Computed values

PBEsol predicts that AlNi₄Ru₂Ge₅ in I4/mmm, tetragonal has a vt (polycrystal) of 2.398 km s⁻¹ and an elastic Debye temperature θD of 345.5 K.
LDA gives ε-SnCu₃ in Pmmn, orthorhombic a DOS within ~0.2 eV of EF of 0.266 states/eV per atom.
r²SCAN gives Ge₄S₅O₃ in P1, triclinic a total (electronic + ionic) dielectric constant of 8.
HSE06 gives SrPb2SnTe4 in P4/mmm a lowest Γ-point phonon frequency excluding acoustic modes (imaginary reported as negative) of -47.92 1/cm.
LDA gives BiSrKI₆ in P312, trigonal a volume of 44 Å3/atom.
r²SCAN gives Al4PAs2Sb in P-4m2 an average electron effective mass of 0.31 m0.
MACE-MPA-0 (machine-learned potential) gives CdNa₂Br₄ in Cmmm, orthorhombic a G_VRH of 7.90 GPa, a Hill-averaged Young's modulus of 19.94 GPa, a ν (Hill average) of 0.261, a polycrystalline longitudinal elastic wave velocity vl of 2.581 km s⁻¹, a vt (polycrystal) of 1.468 km s⁻¹ and an elastic Debye temperature θD of 154.8 K.
PET-OMat-S (machine-learned potential) gives TaSi₄C₄Sn in P3m1, trigonal a lowest Γ-point phonon frequency excluding acoustic modes (imaginary reported as negative) of 30.14 1/cm.
revTPSS gives Sc5InN6 in Pmmm (remark: doubtful: it includes the strain energy of another functional's geometry) a ΔEf of -1.6 eV atom⁻¹.
r²SCAN gives hexagonal diamond Sn in P6₃/mmc, hexagonal (-1% equibiaxial strain in (0001)) a volume of 35 Å3/atom. In the lab, unstrained Sn (I41/amd) shows a volume of 27.05 Å³/atom (diffraction).
HSE06 gives Sn₂CdZnP₃Sb in P1, triclinic a calculated minimum direct energy gap of 0.914 eV and a mh* (harmonic average over directions) of 0.153 m0.
PBEsol predicts that GaCo₂Y₃ in P4/mmm, tetragonal (-1.5% equibiaxial strain in (001)) has a volume of 19 Å3/atom.
r2SCAN+D4 gives BeCd₂MgS₄ in Pm, monoclinic a lowest Γ-point phonon frequency excluding acoustic modes (imaginary reported as negative) of 38.94 1/cm, a direction-averaged optical dielectric constant of 4.875 and an isotropically averaged refractive index n(λ → ∞) of 2.208.
r²SCAN predicts that RbGaGeCl6 in P312 has a volume of 30 Å3/atom.
PBEsol predicts that SnCu₄Pd in F4̄3m, cubic has a lowest Γ-point phonon frequency excluding acoustic modes (imaginary reported as negative) of 61.55 1/cm, an EPC constant λ of 0.556 and a mean free path of electrons at 300 K of 5.314 nm.
HSE06 predicts that CoLaAs in I4₁md, tetragonal has a net magnetic moment μ of 0.3 μB/atom.
HSE06 predicts that BiScO2S in P4mm (remark: doubtful: it includes the strain energy of another functional's geometry) has a ΔEf of -2.1 eV atom⁻¹.
HSE06 gives shcherbinaite (V₂O₅) (+3% equibiaxial strain in (100)) a calculated band gap of 3.6 eV. When unstrained V2O5 (layered bulk V2O5, Pmmn) is measured, the optical gap is 2.35 eV (optical measurement from earlier literature).
r²SCAN predicts that ScAgCs₂Cl₆ in Fm3̄m, cubic has a lowest Γ-point phonon frequency excluding acoustic modes (imaginary reported as negative) of 47.31 1/cm, an orientation-averaged phonon thermal conductivity at 300 K of 0.595 W/m·K and an average lattice thermal conductivity of the isotopically pure crystal at 300 K of 0.597 W/m·K.
optB88-vdW predicts that AlGaAsSb in R3m, rhombohedral (-2% equibiaxial strain in (0001)) has a volume of 27 Å3/atom.
r²SCAN gives AlCd₂ in Cmmm, orthorhombic (with the lattice vectors of Zn₂Al) a lowest Γ-point phonon frequency excluding acoustic modes (imaginary reported as negative) of 110.0 1/cm.
HSE06 gives W₂NiCoP₄ in P3̄m1, trigonal (remark: without LO-TO splitting) a highest Γ-point phonon frequency of 415 1/cm.
HSE06 predicts that ZnHfZr in I4mm, tetragonal (remark: without LO-TO splitting) has a highest Γ-point phonon frequency of 194 1/cm.
HSE06 gives tetragonal WCaO₄ (ε_[001] = +1.5%, uniaxial) a calculated minimum direct energy gap of 5.835 eV, an energy difference ΔE with respect to the unstrained lattice of 0.893 meV/atom and a uniaxial stress σ (positive in tension) of 1.433 GPa.
r2SCAN+SOC gives NiPt5Cu4Ga2 in C2/m (at 12 GPa) a DOS within ~0.4 eV of EF of 0.387 states/eV per atom.
r2SCAN+D3(BJ) predicts that Be₄SO₃ in Amm2, orthorhombic (ε_biax = +2% in the (001) plane, all other strains zero) has a lowest Γ-point phonon frequency excluding acoustic modes (imaginary reported as negative) of 146.0 1/cm, a direction-averaged optical dielectric constant of 3.625 and an isotropically averaged refractive index n(λ → ∞) of 1.904.
r2SCAN+SOC predicts that ordered Sn₀.₆Si₀.₃Ge₀.₁ in R3m, rhombohedral (under 1.5 GPa pressure) has a volume of 28 Å3/atom.
DSH predicts that LaFBr₂ in P6₃/mmc, hexagonal (ε_[112̄0] = +1.5%, uniaxial) (remark: doubtful: the result may owe much to the strain of another method's geometry) has a calculated minimum direct energy gap of 6.475 eV.
r²SCAN gives PbO₂ in C2/m, monoclinic (remark: without LO-TO splitting) a highest Γ-point phonon frequency of 636 1/cm. Experimentally, PbO2 (P42/mnm) has a highest zone-centre phonon of 653 cm⁻¹ (Raman).
HLE16 gives In₂O₃ in C2/m, monoclinic a calculated minimum direct energy gap of 1.747 eV. Experimentally, In2O3 (bixbyite, Ia-3) has a band gap of 2.9 eV.
Stillinger-Weber (force field) gives Zn₃Hg₄Se₂Te₅ in R3m, rhombohedral (+1.6% equibiaxial strain in (112̄0)) a volume of 30 Å3/atom.
PBEsol predicts that AuHgBa₂As₂ in P6̄m2, hexagonal has a bulk modulus B of 49 GPa.